Computed values

TPSS predicts that Ba3Sr [No. 123] (remark: doubtful: the average over energy may be far from the value at the Fermi level itself, and can even change the other way) has a density of states within about 0.2 eV of the Fermi level of 1.359 states/eV per atom.
HSE06 gives BaAuGa3 [I4mm] a theoretical band gap of 0.00 eV.
PET-OMAD-S (machine-learned potential) gives VW4 [No. 166] a bulk modulus of 271 GPa.
HSEsol predicts that Al4Sb3As [No. 166] (at a pressure of 6 GPa) has a volume of 20.1 Å³/atom.
HSE06 predicts that CuPtAg4 [No. 12] has a lowest optical phonon at the zone centre (negative if imaginary) of 63.79 cm⁻¹.
HISS gives InGa4As2Sb3 [No. 160] (remark: doubtful) a theoretical band gap of 0.44 eV.
HSE06 predicts that MgZnO2 [P-4m2] (-2% biaxial strain in the (001) plane) has a theoretical smallest direct gap of 3.425 eV. Experiment gives MgZnO2 (alloy, P63mc) a band gap of 4.5 eV (film).
PBEsol gives hafnium germanate [No. 20] a density of 3.472 g/cm³, a mean distance to the nearest neighbour of 1.769 Å, a lattice constant a of 8.447 Å, a lattice constant b of 8.448 Å, a lattice constant c of 8.448 Å and a mean distance from the Hf site to its 4 nearest neighbours of 1.920 Å.
SevenNet-0 (machine-learned potential) predicts that Nb2Ta2CN2 [No. 44] has a shear modulus (Hill average) of 85.12 GPa, a Young's modulus (Hill average) of 229.5 GPa, a Poisson's ratio (Hill average) of 0.348, a longitudinal speed of sound in a polycrystal of 5.685 km/s, a transverse speed of sound in a polycrystal of 2.743 km/s and an elastic Debye temperature of 397.4 K.
r2SCAN predicts that Ca4H6BrCl [No. 12] (+1.5% equibiaxial strain in (010), other strain components zero) has a mean distance to the nearest neighbour of 2.422 Å, a shortest distance from Ca to its first shell of neighbours of 2.243 Å and a longest distance from Ca to its first shell of neighbours of 2.717 Å.
MS2 gives RbScTe2 [No. 194] an energy of formation of -1.33 eV/atom.
PBEsol+D3(BJ) predicts that Sr2Zn4AlGaGe2 [No. 38] has a volume of 18.9 Å³/atom.
HSE12+SOC predicts that hexagonal yttrium(III) oxide [No. 164] (at a pressure of 8 GPa) has a theoretical smallest direct gap of 6.871 eV. Experiment gives Y2O3 (Ia-3) at ambient pressure a band gap of 5.5 eV.
PBEsol predicts that Eu4SSe2Te [Cmmm] has a density of states within about 0.2 eV of the Fermi level of 1.722 states/eV per atom, a spin polarisation near the Fermi level of 93.94 %, a shear modulus (Hill average) of 34.82 GPa, a Young's modulus (Hill average) of 84.53 GPa, a largest spin moment on one atom of 6.773 μB and a Poisson's ratio (Hill average) of 0.214.
AM05 gives Ag2ZnTiS4 [I-4] an energy of formation of -0.61 eV/atom.
r2SCAN+SOC predicts that IrGe [No. 194] has a density of states within about 0.4 eV of the Fermi level of 0.397 states/eV per atom.